Formula & Space group & experiment & Method & Result \\
\hline
NaTlCa2Cl6 & R3 & - & r²SCAN+rVV10 shifted to the HSE06 gap & ordinary-ray index of refraction at a wavelength of 589 nm 1.77; n$_{c}$(589 nm) 1.75 \\
C$_{10}$H$_{16}$Cl$_{6}$ & C2/c, No. 15 & - & r²SCAN+rVV10 shifted to the HSE06 gap & n$_{c}$(589 nm) 1.61; index of refraction along a at a wavelength of 589 nm 1.70; refractive index along the b axis at 589 nm 1.72 \\
MgGa4O7 & C2/c & - & r²SCAN shifted to the HSE06 gap & index of refraction along a at a wavelength of 589 nm 1.74; refractive index along the b axis at 589 nm 1.77; refractive index at 589 nm normal to the ab plane 1.78 \\
CsPoF6 & R-3m & - & r²SCAN shifted to the HSE06 gap & ordinary-ray index of refraction at a wavelength of 589 nm 1.57; n$_{c}$(589 nm) 1.58 \\
AuRb$_{2}$Fr$_{3}$Sb$_{2}$ & R-3m, No. 166 & - & r²SCAN+rVV10 shifted to the HSE06 gap & ordinary-ray index of refraction at a wavelength of 589 nm 3.20; n$_{c}$(589 nm) 4.87 \\
BiLaTl$_{2}$Se$_{4}$ & P2/m, No. 10 & - & r²SCAN shifted to the HSE06 gap with spin–orbit coupling & refractive index (589 nm, 40° from c) 4.20; refractive index along the b axis at 589 nm 4.39; index of refraction at 589 nm along a principal axis tilted 22° from a 4.36 \\
In$_{2}$PbTl$_{2}$Cl$_{6}$ & C2/m, No. 12 & - & r²SCAN+rVV10 shifted to the HSE06 gap & index of refraction at 589 nm almost perpendicular to the ab-plane 2.17; index of refraction at 589 nm along a principal axis tilted 5° from a 2.19; refractive index along the b axis at 589 nm 2.30 \\
RhCr$_{2}$NaO$_{8}$ & C2/m, No. 12 & - & r²SCAN shifted to the HSE06 gap & refractive index (589 nm, 11° from c) 2.50; refractive index along the b axis at 589 nm 2.83; index of refraction at 589 nm along a principal axis tilted 12° from a 3.10 \\
zinc carbodiimide & I-42d, No. 122 & - & r²SCAN shifted to the HSE06 gap & ordinary-ray index of refraction at a wavelength of 589 nm 1.73; n$_{c}$(589 nm) 2.23 \\
ordered Hg$_{0.2}$Cd$_{0.8}$F$_{2}$ & R-3m, No. 166 & - & r²SCAN shifted to the HSE06 gap & ordinary-ray index of refraction at a wavelength of 589 nm 1.64; n$_{c}$(589 nm) 1.65 \\
GaBiCaO$_{4}$ & Cmcm, No. 63 & - & r²SCAN shifted to the HSE06 gap & index of refraction along a at a wavelength of 589 nm 2.12; refractive index along the b axis at 589 nm 2.22; n$_{c}$(589 nm) 2.26 \\
Pt$_{3}$PdTl$_{2}$S$_{6}$ & P-3m1, No. 164 & - & r²SCAN shifted to the HSE06 gap & ordinary-ray index of refraction at a wavelength of 589 nm 2.68; n$_{c}$(589 nm) 2.71 \\
C12H22O2 & P21 & - & r²SCAN+rVV10 shifted to the HSE06 gap & refractive index (589 nm, 43° from c) 1.59; index of refraction at 589 nm along a principal axis tilted 40° from a 1.63; refractive index along the b axis at 589 nm 1.63 \\
Fr$_{2}$GeS$_{3}$ & C2/m, No. 12 & - & r²SCAN+rVV10 shifted to the HSE06 gap & refractive index along the b axis at 589 nm 1.96; index of refraction at 589 nm along a principal axis tilted 18° from a 2.07; refractive index (589 nm, 53° from c) 2.10 \\
TlCsGeOSe$_{2}$ & C2/m, No. 12 & - & r²SCAN+rVV10 shifted to the HSE06 gap & refractive index along the b axis at 589 nm 2.29; index of refraction at 589 nm almost perpendicular to the ab-plane 2.34; index of refraction at 589 nm along a principal axis tilted 3° from a 2.54 \\
calciborite (calcium metaborate) & Pccn, No. 56 & - & r²SCAN shifted to the HSE06 gap & index of refraction along a at a wavelength of 589 nm 1.66; refractive index along the b axis at 589 nm 1.62; n$_{c}$(589 nm) 1.67 \\
gamma-MgH2 & Pbcn & MgH2 (alpha, rutile type, P42/mnm): refractive index 1.95 (at 589.3 nm, in the basal plane, optical measurement), refractive index 1.96 (at 589.3 nm, along c, optical measurement) & r²SCAN shifted to the HSE06 gap & index of refraction along a at a wavelength of 589 nm 1.91; refractive index along the b axis at 589 nm 1.93; n$_{c}$(589 nm) 1.93 \\
K2TbDyTe4 & P2/m & - & r²SCAN+rVV10 shifted to the HSE06 gap & refractive index at 589 nm normal to the ab plane 2.59; index of refraction along a at a wavelength of 589 nm 2.91; refractive index along the b axis at 589 nm 2.92 \\
C$_{10}$H$_{8}$N$_{2}$O$_{4}$ & C2/c, No. 15 & - & r²SCAN+rVV10 shifted to the HSE06 gap & refractive index (589 nm, 29° from c) 1.62; index of refraction at 589 nm along a principal axis tilted 47° from a 1.93; refractive index along the b axis at 589 nm 2.07 \\
AgO$_{2}$F & P2$_{1}$, No. 4 & - & r²SCAN+rVV10 shifted to the HSE06 gap & index of refraction at 589 nm along a principal axis tilted 41° from a 2.56; refractive index along the b axis at 589 nm 3.11; refractive index (589 nm, 30° from c) 4.06 \\
AmCs$_{4}$O$_{4}$ & C2/m, No. 12 & - & r²SCAN shifted to the HSE06 gap & index of refraction along a at a wavelength of 589 nm 1.96; refractive index along the b axis at 589 nm 2.07; refractive index at 589 nm normal to the ab plane 2.13 \\
divanadium trisulfate & C2/c, No. 15 & - & r²SCAN+U shifted to the HSE06 gap & index of refraction at 589 nm along a principal axis tilted 41° from a 1.77; refractive index (589 nm, 18° from c) 1.84; refractive index along the b axis at 589 nm 1.86 \\
YNaSi$_{2}$O$_{6}$ & P2$_{1}$/c, No. 14 & - & r²SCAN shifted to the HSE06 gap & refractive index (589 nm, 6° from c) 1.62; refractive index along the b axis at 589 nm 1.62; refractive index (589 nm, nearly ⊥ bc plane) 1.64 \\
SrCm$_{2}$O$_{4}$ & Cmcm, No. 63 & - & r²SCAN shifted to the HSE06 gap & index of refraction along a at a wavelength of 589 nm 2.17; refractive index along the b axis at 589 nm 2.12; n$_{c}$(589 nm) 2.05 \\
Tl2PaI2Cl4 & C2/m & - & r²SCAN+rVV10 shifted to the HSE06 gap & index of refraction at 589 nm along a principal axis tilted 34° from a 1.85; refractive index along the b axis at 589 nm 1.94; refractive index (589 nm, 39° from c) 2.02 \\
ZrCuLa$_{2}$O$_{6}$ & P2$_{1}$/m, No. 11 & - & r²SCAN shifted to the HSE06 gap & refractive index at 589 nm normal to the ab plane 2.05; index of refraction along a at a wavelength of 589 nm 2.25; refractive index along the b axis at 589 nm 2.26 \\
Pd$_{2}$PoO$_{4}$ & I4$_{1}$/a, No. 88 & - & r²SCAN shifted to the HSE06 gap & ordinary-ray index of refraction at a wavelength of 589 nm 3.56; n$_{c}$(589 nm) 3.35 \\
RuAgO$_{4}$ & P-1, No. 2 & - & r²SCAN shifted to the HSE06 gap & refractive index n at 39° from [010] (λ = 589 nm) 1.87; refractive index (589 nm, 17° from c) 3.02; index of refraction at 589 nm along a principal axis tilted 40° from a 3.71 \\
NpTlS$_{2}$Cl & P2$_{1}$/m, No. 11 & - & r²SCAN+rVV10 shifted to the HSE06 gap & refractive index (589 nm, 5° from c) 2.46; refractive index (589 nm, nearly ⊥ bc plane) 2.57; refractive index along the b axis at 589 nm 2.79 \\
Rb2PtC2 & P-3m1 & - & r²SCAN shifted to the HSE06 gap & ordinary-ray index of refraction at a wavelength of 589 nm 2.04; n$_{c}$(589 nm) 5.03 \\
SnMgY$_{2}$O$_{6}$ & R3, No. 146 & - & r²SCAN shifted to the HSE06 gap & ordinary-ray index of refraction at a wavelength of 589 nm 1.94; n$_{c}$(589 nm) 1.90 \\
Cu$_{2}$NiTi$_{3}$P$_{6}$O$_{24}$ & P1, No. 1 & - & r²SCAN+U shifted to the HSE06 gap & refractive index (589 nm, 40° from c) 1.81; index of refraction at 589 nm along a principal axis tilted 53° from a 1.90; refractive index n at 26° from [010] (λ = 589 nm) 1.95 \\